Q: What does r²SCAN+rVV10 give for HgSe2Tl2 (Ibam)?
A: The formation energy is -0.30 eV/atom.

Task: estimate the r²SCAN+rVV10 result for AsK (P212121).
Answer: magnetic moment 0.00 μB/atom

Q: What does DFT (r2SCAN) give for Hg2Pd3Se6V (P-3m1)?
A: The formation energy is -0.46 eV/atom.

Q: What does DFT (r2SCAN) give for Ag3KSe2 (C2/m)?
A: The volume is 24.2 Å³/atom.
Measurements on it find a volume of 23.98 Å³/atom (diffraction).

Q: What does r²SCAN+rVV10 give for CsRhTiO4 (Pmmn)?
A: The calculated least direct gap is 1.43 eV.

Q: What does GW (G0W0 from r²SCAN) give for CsSe3YZn (Cmcm)?
A: The calculated band gap is 3.79 eV.
When it is measured, the optical gap is 2.29 eV (orthorhombic, (001) face).

Task: estimate the r²SCAN+rVV10 result for TlTh2Te6 (Immm).
Answer: density 7.45 g/cm³, energy above competing phases -18 meV/atom, cohesive energy 4.45 eV/atom and states at Fermi level 0.09 per eV per atom

Q: What does DFT (r2SCAN) give for CdGd2Pb2 (P4/mbm)?
A: The volume is 28.2 Å³/atom.

Task: estimate the DFT (r2SCAN) result for Cr3SiTi2 (P63/mmc).
Answer: shear modulus 74 GPa and Young's modulus 197 GPa

Q: What does r²SCAN+U give for NiAlF5 (Immm)?
A: The density is 3.78 g/cm³ and the energy above competing phases is 66 meV/atom.

Task: estimate the DFT (r2SCAN) result for Ga2NaSn2Sr (P63/mmc) (no spin).
Answer: calculated band gap 0.00 eV

Task: estimate the DFT (r2SCAN) result for FeMoP2 (P63/mmc) (no spin).
Answer: shear modulus 119 GPa and Young's modulus 303 GPa

Q: What does DFT (r2SCAN) give for manganese dioxide (Pbcn)?
A: The energy above competing phases is 15 meV/atom.

Task: estimate the r²SCAN+rVV10 result for KNbO6Te (Imma).
Answer: magnetic moment 0.00 μB/atom

Task: estimate the r²SCAN+rVV10 result for Cs3O8V2Y (P-3m1).
Answer: shear modulus 22 GPa and Young's modulus 58 GPa

Q: What does DFT-PBE give for LiTbTe2 (P3m1)?
A: The density is 5.49 g/cm³ and the energy above competing phases is 10 meV/atom.

Task: estimate the DFT-PBE result for palladium(III) oxide (R-3c).
Answer: magnetic moment 0.00 μB/atom

Task: estimate the DFT-PBEsol result for HSb2V4 (I4/mmm).
Answer: formation energy -0.17 eV/atom

Task: estimate the DFT (r2SCAN) result for Cu2InTi2 (I4/mmm).
Answer: calculated band gap 0.00 eV

Task: estimate the r²SCAN+rVV10 result for (NH4)2(Br2)Br2 (I4/mmm).
Answer: volume 16.6 Å³/atom

Task: estimate the DFT (r2SCAN) result for CrMn2NbO6 (R3).
Answer: magnetic moment 0.00 μB/atom

Task: estimate the DFT-PBE result for LaRhIn (P-62m).
Answer: volume 23.6 Å³/atom

Q: What does DFT (r2SCAN) give for Pd5SnP (P4/mmm)?
A: The density is 10.37 g/cm³, the energy above competing phases is -35 meV/atom, the cohesive energy is 4.43 eV/atom and the states at Fermi level is 0.44 per eV per atom.

Task: estimate the DFT (r2SCAN) result for Rb9K28Cl37 (P-4m2).
Answer: volume 36.0 Å³/atom